Calculations on Ca₃Y₂MoO₉ (space group #164) with HSE06 hybrid DFT yield a density of 4.097 g cm⁻³, a mean nearest-neighbour distance of 2.127 Å, a lattice parameter a of 5.946 Å, a c-axis lattice parameter of 7.122 Å and an average of the 12 shortest interatomic distances from the Ca site of 2.951 Å.
With r2SCAN meta-GGA, we obtain for Ga2HfO5 (space group Cmcm) a density of 6.910 g cm⁻³, a mean nearest-neighbour distance of 1.931 Å, a lattice parameter a of 3.700 Å, a cell length b of 9.926 Å, a c-axis lattice parameter of 10.42 Å and an average of the 6 shortest interatomic distances from the Hf site of 2.079 Å.
Calculations on CH₇P₇S₄ (space group #7) with r2SCAN+D3(BJ) yield a density of 1.789 g cm⁻³, a mean nearest-neighbour distance of 1.632 Å, a lattice parameter a of 4.124 Å, a cell length b of 8.822 Å, a c-axis lattice parameter of 18.98 Å and a ∠(a, c) of the conventional cell of 101.9 degrees.
Calculations on Mg₃Pd₃P₄ (space group #215) with r2SCAN meta-GGA yield a density of 4.556 g cm⁻³, a mean nearest-neighbour distance of 2.457 Å, a lattice parameter a of 5.730 Å and an average of the 4 shortest interatomic distances from the Pd site of 2.380 Å.
With r2SCAN meta-GGA, we obtain for Sr3PtAl2InSb2 (space group Amm2) a density of 5.944 g cm⁻³, a mean nearest-neighbour distance of 2.925 Å, a lattice parameter a of 4.492 Å, a cell length b of 13.00 Å, a c-axis lattice parameter of 8.327 Å and an average of the 9 shortest interatomic distances from the Sb site of 3.288 Å.
Calculations on NaAlZr₂O₆ (space group #25) with r2SCAN meta-GGA yield a density of 4.103 g cm⁻³, a mean nearest-neighbour distance of 1.989 Å, a lattice parameter a of 3.568 Å, a cell length b of 9.206 Å, a c-axis lattice parameter of 4.047 Å and an average of the 8 shortest interatomic distances from the Na site of 2.607 Å.
Calculations on VSn₂O₆ (space group #136) with r2SCAN meta-GGA (remark: not the ground state) yield a density of 6.244 g cm⁻³, a mean nearest-neighbour distance of 1.963 Å, a lattice parameter a of 4.655 Å, a c-axis lattice parameter of 9.435 Å and an average of the 6 shortest interatomic distances from the V site of 1.943 Å.
With r2SCAN meta-GGA, we obtain for ZrIn₃ (space group #139) a density of 8.068 g cm⁻³, a mean nearest-neighbour distance of 3.011 Å, a lattice parameter a of 4.258 Å, a c-axis lattice parameter of 9.893 Å and an average of the 12 shortest interatomic distances from the In site of 3.179 Å. Measurements on it find a = 4.248, c = 9.785 Å (powder X-ray diffraction).
Calculations on Cs₃Au₂Cl₃IBr (space group #119) with HSE06 hybrid DFT yield a density of 4.704 g cm⁻³, a mean nearest-neighbour distance of 3.028 Å, a lattice parameter a of 5.292 Å, a c-axis lattice parameter of 27.88 Å and an average first-shell bond length around the Au site of 2.495 Å.
With r2SCAN meta-GGA, we obtain for CoB₂PbO₆ (space group #148) a density of 6.264 g cm⁻³, a mean nearest-neighbour distance of 1.532 Å, a lattice parameter a of 4.810 Å, a c-axis lattice parameter of 15.23 Å and an average of the 6 shortest interatomic distances from the Pb site of 2.210 Å.
Calculations on In₅GaN₄Sb₂ (space group #25) with r2SCAN meta-GGA yield a density of 6.489 g cm⁻³, a mean nearest-neighbour distance of 2.342 Å, a lattice parameter a of 3.407 Å, a cell length b of 3.412 Å, a c-axis lattice parameter of 20.76 Å and an average of the 4 shortest interatomic distances from the N site of 2.113 Å.
Calculations on NbSb₆O₁₂ (space group #148) with r2SCAN meta-GGA yield a density of 5.630 g cm⁻³, a mean nearest-neighbour distance of 1.983 Å, a lattice parameter a of 10.50 Å, a c-axis lattice parameter of 9.406 Å and an average of the 7 shortest interatomic distances from the Sb site of 2.563 Å.
With r2SCAN meta-GGA, we obtain for YNi₂C₂ (space group #70) a density of 6.702 g cm⁻³, a mean nearest-neighbour distance of 2.034 Å, a lattice parameter a of 6.001 Å, a cell length b of 8.679 Å, a c-axis lattice parameter of 8.766 Å and an average of the 4 shortest interatomic distances from the C site of 1.956 Å.
With DFT (PBEsol), we obtain for Ag₈Fe (space group #139) (remark: not the ground state) a density of 10.45 g cm⁻³, a mean nearest-neighbour distance of 2.806 Å, a lattice parameter a of 8.554 Å, a c-axis lattice parameter of 3.990 Å and an average of the 12 shortest interatomic distances from the Fe site of 2.812 Å.
Calculations on SrSnZr₂O₆ (space group #146) with r2SCAN meta-GGA yield a density of 5.050 g cm⁻³.
Calculations on BaHgCu₂P₂ (space group #164) with r2SCAN meta-GGA yield a density of 7.385 g cm⁻³, a mean nearest-neighbour distance of 2.604 Å, a lattice parameter a of 4.105 Å, a c-axis lattice parameter of 8.119 Å and an average of the 12 shortest interatomic distances from the Hg site of 2.917 Å.
With r2SCAN meta-GGA, we obtain for Sc2AlSe (space group R3m) a density of 3.796 g cm⁻³, a mean nearest-neighbour distance of 2.752 Å, a lattice parameter a of 3.589 Å, a c-axis lattice parameter of 23.04 Å and an average of the 6 shortest interatomic distances from the Al site of 2.972 Å.
Calculations on BeZnGe₂N₄ (space group #39) with HSE06 hybrid DFT yield a density of 5.570 g cm⁻³, a mean nearest-neighbour distance of 1.842 Å, a lattice parameter a of 6.196 Å, a cell length b of 6.174 Å and a c-axis lattice parameter of 8.593 Å.
With HSE06 hybrid DFT, we obtain for Na₂InBS₄ (space group #82) a density of 2.891 g cm⁻³, a mean nearest-neighbour distance of 2.217 Å, a lattice parameter a of 6.192 Å, a c-axis lattice parameter of 8.984 Å and an average of the 4 shortest interatomic distances from the Na site of 2.795 Å.
With HSE06 hybrid DFT, we obtain for MgAl2O4 spinel (space group Fd-3m) (-0.5% biaxial strain in the (110) plane) a density of 3.609 g cm⁻³, a mean nearest-neighbour distance of 1.913 Å, a shortest center-to-vertex distance in the Al coordination polyhedron of 1.909 Å, a longest Al bond length in the first coordination shell of 1.915 Å and a strain along the (110) plane normal of 0.312 %. In the lab, unstrained MgAl2O4 (cubic, Fd-3m) shows a density of 3.59 g/cm³ (theoretical density).
With HSE06 hybrid DFT, we obtain for CdMg₅Se₆ (space group #156) a density of 3.665 g cm⁻³, a mean nearest-neighbour distance of 2.579 Å, a lattice parameter a of 4.229 Å, a c-axis lattice parameter of 20.70 Å and an average of the 4 shortest interatomic distances from the Se site of 2.589 Å.
With r2SCAN meta-GGA, we obtain for Pb₃Mg₃S₂Se₄ (space group #164) a density of 6.207 g cm⁻³, a mean nearest-neighbour distance of 2.848 Å, a lattice parameter a of 4.048 Å, a c-axis lattice parameter of 20.26 Å and an average of the 6 shortest interatomic distances from the Mg site of 2.788 Å.
Calculations on Rb₂ZrBr₆ (space group #225) with DFT (PBEsol) yield a density of 4.118 g cm⁻³, a mean nearest-neighbour distance of 2.868 Å, a lattice parameter a of 10.62 Å and an average of the 6 shortest interatomic distances from the Zr site of 2.615 Å.
With r2SCAN+rVV10, we obtain for MgSnSeTe (space group P3m1) a density of 4.590 g cm⁻³, a mean nearest-neighbour distance of 2.732 Å, a lattice parameter a of 4.243 Å, a c-axis lattice parameter of 16.22 Å and an average first-shell bond length around the Mg site of 2.654 Å.